{"compound": "PtTe2", "space_group": "P-3m1, #164", "system": "+2% biaxial strain in the (10-10) plane", "method": "r²SCAN+rVV10", "remark": "doubtful", "mean Fermi velocity [10⁵ m/s]": 5.359}
{"compound": "CoFe", "space_group": "R-3m, #166", "system": "+0.75% uniaxial strain along [0001]", "method": "PBEsol", "mean Fermi velocity [10⁵ m/s]": 2.728, "largest spin moment on one atom [μB]": 2.350, "energy relative to the unstrained cell [meV/atom]": 0.456, "uniaxial stress, positive in tension [GPa]": 2.052, "measured": "unstrained CoFe (Pm-3m): ordered moment = 2.9 μB (for Fe, ordered alloy, neutron diffraction and magnetometer)"}
{"compound": "HfCrN2", "space_group": "P-6m2, #187", "method": "WC", "mean Fermi velocity [10⁵ m/s]": 1.630}
{"compound": "PbTiCSn", "space_group": "Pmm2, #25", "system": "at 1 GPa", "method": "PBEsol", "remark": "doubtful", "mean Fermi velocity [10⁵ m/s]": 3.969}
{"compound": "Co2OS", "space_group": "P-6m2, #187", "system": "at 2.5 GPa", "method": "BLYP", "mean Fermi velocity [10⁵ m/s]": 1.793}
{"compound": "CoRu", "space_group": "R-3m, #166", "method": "PBEsol", "remark": "not the ground state", "mean Fermi velocity [10⁵ m/s]": 4.052, "largest spin moment on one atom [μB]": 0.920}
{"compound": "FeMnNi2", "space_group": "F-43m, #216", "method": "PBEsol", "remark": "not the ground state", "mean Fermi velocity [10⁵ m/s]": 1.763, "spin polarisation near the Fermi level [%]": -10.14, "largest spin moment on one atom [μB]": 2.842}
{"compound": "Fe2CoNi", "space_group": "P4/mmm, #123", "method": "LDA", "remark": "doubtful", "mean Fermi velocity [10⁵ m/s]": 2.217}
{"compound": "LuIn3", "space_group": "Pm-3m, #221", "system": "-3.6% biaxial strain in the (001) plane, other dimensions held", "method": "LDA", "remark": "doubtful", "mean Fermi velocity [10⁵ m/s]": 6.853}
{"compound": "B2 AuZn", "space_group": "Pm-3m", "method": "rSCAN", "remark": "doubtful", "mean Fermi velocity [10⁵ m/s]": 16.77}
{"compound": "PdCd3", "space_group": "Pm-3m, #221", "method": "PBEsol", "remark": "doubtful", "mean Fermi velocity [10⁵ m/s]": 12.19}
{"compound": "B2 CuPd", "space_group": "Pm-3m, #221", "system": "+2% biaxial strain in the (001) plane, other dimensions held", "method": "AM05", "mean Fermi velocity [10⁵ m/s]": 3.854, "energy relative to the unstrained cell [meV/atom]": 11.67, "mean in-plane stress, positive in tension [GPa]": 6.390}
{"compound": "LaScCO", "space_group": "R3m, #160", "method": "PBEsol", "mean Fermi velocity [10⁵ m/s]": 2.367}
{"compound": "MnTe", "space_group": "P63/mmc, #194", "system": "+1.2% biaxial strain in the (0001) plane", "method": "PBEsol", "mean Fermi velocity [10⁵ m/s]": 3.260, "largest spin moment on one atom [μB]": 3.621, "energy relative to the unstrained cell [meV/atom]": 0.845, "mean in-plane stress, positive in tension [GPa]": 0.833, "measured": "MnTe (P63/mmc): ordered moment = 4.62 μB (for Mn, at 2 K, by neutron diffraction, on a single crystal)"}
{"compound": "HoB2", "space_group": "P6/mmm, #191", "system": "+1% biaxial strain in the (0001) plane", "method": "WC", "mean Fermi velocity [10⁵ m/s]": 0.499, "largest spin moment on one atom [μB]": 3.782}
{"compound": "HgZrNSb", "space_group": "P3m1, #156", "system": "on the lattice of HgTiNSb", "method": "MS2", "mean Fermi velocity [10⁵ m/s]": 3.203}
{"compound": "MnFe3", "space_group": "P4/mmm, #123", "method": "PBE", "remark": "doubtful", "mean Fermi velocity [10⁵ m/s]": 2.461}
{"compound": "Ag2CdTl", "space_group": "Pmm2, #25", "system": "-3% uniaxial strain along [100], other dimensions held", "method": "PBE", "remark": "doubtful", "mean Fermi velocity [10⁵ m/s]": 9.633, "energy relative to the unstrained cell [meV/atom]": 5.019}
{"compound": "AgSbSe2", "space_group": "P4/mmm", "method": "PBE", "remark": "doubtful", "mean Fermi velocity [10⁵ m/s]": 3.933}
{"compound": "Ni3Si", "space_group": "Pm-3m", "method": "r2SCAN", "mean Fermi velocity [10⁵ m/s]": 1.731}
{"compound": "rock-salt HoAs", "system": "+1.5% biaxial strain in the (110) plane", "method": "PBE", "remark": "not the ground state", "mean Fermi velocity [10⁵ m/s]": 0.305, "largest spin moment on one atom [μB]": 3.727}
{"compound": "TiCoPtCu", "space_group": "Pmmm, #47", "method": "PBE", "mean Fermi velocity [10⁵ m/s]": 3.320}
{"compound": "AgCuF2", "space_group": "P4/mmm", "method": "PBE+D3(BJ)", "mean Fermi velocity [10⁵ m/s]": 1.743}
{"compound": "LiCo2Sn", "space_group": "Fm-3m", "method": "PBEsol", "mean Fermi velocity [10⁵ m/s]": 3.124, "shear modulus (Hill average) [GPa]": 72.48, "Young's modulus (Hill average) [GPa]": 185.9, "elastic constant C11 [GPa]": 202.7, "elastic constant C12 [GPa]": 112.5, "elastic constant C44 [GPa]": 99.65}
{"compound": "HgTe", "space_group": "P63/mmc, #194", "method": "WC", "mean Fermi velocity [10⁵ m/s]": 2.496}
{"compound": "B2 VMn", "system": "+5.4% shear strain between [001] and [110]", "method": "PBE", "mean Fermi velocity [10⁵ m/s]": 4.865, "energy relative to the unstrained cell [meV/atom]": 10.50, "shear stress [GPa]": 5.092}
{"compound": "CdSnSe2", "space_group": "P4mm, #99", "method": "LDA", "mean Fermi velocity [10⁵ m/s]": 4.254}
{"compound": "CoPtSi2", "space_group": "P4mm, #99", "method": "PBE", "mean Fermi velocity [10⁵ m/s]": 3.471}
{"compound": "TiTaRu2", "space_group": "Fm-3m", "system": "on the lattice of TiTaMo2", "method": "revPBE", "mean Fermi velocity [10⁵ m/s]": 3.035}
{"compound": "B11 TiAg", "system": "+0.75% biaxial strain in the (001) plane", "method": "PBE", "remark": "doubtful", "mean Fermi velocity [10⁵ m/s]": 2.694}
{"compound": "CsCl-type RhIn", "space_group": "Pm-3m, #221", "method": "vdW-DF-C09", "remark": "doubtful", "mean Fermi velocity [10⁵ m/s]": 3.816}
{"compound": "HfTiN2", "space_group": "P-6m2, #187", "system": "on the lattice of HfZrN2", "method": "optB88-vdW", "remark": "doubtful", "mean Fermi velocity [10⁵ m/s]": 3.467}